DFT results

When Y<sub>3</sub>CuAg<sub>2</sub>Mg<sub>3</sub> in Amm2 is calculated with r2SCAN meta-GGA, the volume is 22.7 Å³/atom.
When NbTi<sub>5</sub>O<sub>12</sub> in C2/m (under biaxial strain of -1.6% in the (001) plane) is calculated with GFN1-xTB (tight binding), the volume is 9.2 Å³/atom.
When Ag<sub>2</sub>SeBr<sub>6</sub> in Fm-3m is calculated with PET-OMAD-S (machine-learned potential), the volume is 26.9 Å³/atom.
We ran DFT (PBEsol) on ReMnAl<sub>2</sub>Ge<sub>2</sub> in P-4m2 and found that its volume is 15.6 Å³/atom.
When C3Si2 in R3m is calculated with DFT (PBE), the volume is 9.8 Å³/atom.
We ran PET-OMAD-S (machine-learned potential) on K2SnGeCl6 in Pm (+0.75% biaxial strain in the (100) plane) and found that its volume is 29.7 Å³/atom.
When AgMg<sub>2</sub>GaSe<sub>4</sub> in Pmn2<sub>1</sub> (under biaxial strain of +1.2% in the (010) plane) is calculated with r2SCAN meta-GGA, the volume is 25.9 Å³/atom.
We ran DFT (PBE) on MnZnTe<sub>2</sub> in Cm and found that its volume is 30.0 Å³/atom.
When cubic CaRuO<sub>3</sub> is calculated with DFT (PBEsol), the volume is 11.6 Å³/atom. Experiment gives CaRuO3 (Pnma) a volume of 11.29 Å³/atom (diffraction).
When GeGa<sub>2</sub>S<sub>4</sub> in R-3m (external pressure of 4 GPa) is calculated with DFT-LDA, the volume is 17.1 Å³/atom.
When rutile SnO2 in P42/mnm (-1.5% uniaxial strain along [100]) is calculated with DFT (PBEsol), the volume is 12.1 Å³/atom. Measurements on unstrained SnO2 (P42/mnm) find a volume of 11.92 Å³/atom (diffraction).
When Y<sub>3</sub>TaO<sub>7</sub> in Cmme is calculated with DFT (PBEsol), the volume is 12.7 Å³/atom. In experiments on Y3TaO7 (C2221), the volume is 13.17 Å³/atom (diffraction).